| Compound | Symmetry | Case | Functional | Result | measured |
|---|---|---|---|---|---|
| LaCo4B | Cmmm | spin-restricted | r²SCAN | density ρ 8.55 g/cm^3; cohesive energy 4.79 eV per atom; total DOS at the Fermi energy 1.29 per eV per atom | - |
| Bi2WBr2 | I4/mmm | - | GGA-PBE | enthalpy of formation 0.00 eV per atom | - |
| HfNi4P2 | P42/mnm | - | PBEsol+DMFT at 600 K with a fixed double counting | percentage of magnetic-ion-derived states at the poorer edge of the DMFT gap E_g, reported as 0 if E_g is zero or set by a wide band 0.0 % | - |
| Pb(VO)2(PO4)2 | P2_1/c | - | r2SCAN+U | cell volume per atom 12.6 Å3/atom | volume 12.56 Å³/atom (diffraction) |
| LiCaBi | Pnma | - | HSE | calculated band gap 1.03 eV | - |
| CsCdP7 | P321 | - | r²SCAN | enthalpy of formation -0.26 eV per atom | - |
| Mg3Sn | Pm-3m | - | GGA-PBE | density ρ 3.51 g/cm^3; energy above the lowest-energy combination of other phases 6 meV atom⁻¹; cohesive energy 2.05 eV per atom; total DOS at the Fermi energy 0.37 per eV per atom | - |
| TlHg4F5 | Cm | - | GGA-PBE | density ρ 8.40 g/cm^3; energy above the lowest-energy combination of other phases 44 meV atom⁻¹; cohesive energy 2.12 eV per atom | - |
| MnBO3 | R-3 | - | r2SCAN+U | cell volume per atom 9.2 Å3/atom | - |
| bismuth tellurochloride | P3m1 | gap: HSE06, wavelength: 589, thickness: 500 | an independent-particle absorption spectrum (r2SCAN+D4, shifted to HSE06's gap) | calculated absorption onset offset E_onset − E_g 0.28 eV; polarization anisotropy of the absorption onset 0.27 eV; α at λ = 589 nm 0.78 per μm; theoretical maximum solar cell efficiency for a film 500 nm thick 18.2 % | - |
| Na2Ti2Sb2O | I4/mmm | - | r²SCAN | maximum atomic magnetic moment μ_max 0.57 μ_B; saturation magnetization 0.00 T; spin polarization ratio at the Fermi energy (absolute value) 0.0 %; energy change from FM to the most stable non-FM ordering -27.7 meV per magnetic atom | - |
| ZnFeO3 | P-1 | - | r²SCAN | magnetic moment 0.00 μB per atom | - |
| Rb2KFeF6 | C2/m | - | HSE | magnetic moment 0.50 μB per atom | - |
| Ag2SrSiS4 | I-42m | - | GGA-PBE | density ρ 4.26 g/cm^3; energy above the lowest-energy combination of other phases -12 meV atom⁻¹; cohesive energy 3.80 eV per atom | density 4.379 g/cm³ (tetragonal, X-ray density) |
| LiCo2P3O10 | P2_1/m | - | r2SCAN+U | average voltage for complete lithium deintercalation 4.91 V | - |
| SrAl2ThO6 | Pmma | - | r²SCAN | cell volume per atom 10.8 Å3/atom | - |
| CuPt-ordered Ga2AsP | - | gap: HSE06, wavelength: 589, thickness: 500 | r2SCAN+rVV10 | calculated E_P at the smallest direct gap 2.54 eV | - |
| Cs2RbAs | P6_3/mmc | - | r2SCAN+rVV10 | enthalpy of formation -0.46 eV per atom | - |
| NaWMoO6 | P4mm | - | r²SCAN | cell volume per atom 12.5 Å3/atom | - |
| Sr2MnGaO5 | P4/nmm | - | r2SCAN+U | cell volume per atom 12.8 Å3/atom | Sr2MnGaO5 (Ima2): volume 13.39 Å³/atom (diffraction) |
| Mn2CoH7 | Imm2 | - | r²SCAN | cell volume per atom 7.8 Å3/atom | - |
| MgMn2SeF4 | P-4m2 | - | r2SCAN+U | density ρ 3.62 g/cm^3; energy above the lowest-energy combination of other phases 63 meV atom⁻¹ | - |
| Cr2(CN2)3 | R-3c | compare: mixture | DFT-LDA | volume in the local-density approximation 10.44 Å3/atom; LDA formation energy -0.202 eV per atom; maximum local magnetic moment (LDA) 2.30 μ_B | - |
| MgNiCuIn | F-43m | - | r²SCAN | density ρ 7.27 g/cm^3; cohesive energy 3.30 eV per atom; total DOS at the Fermi energy 0.36 per eV per atom | - |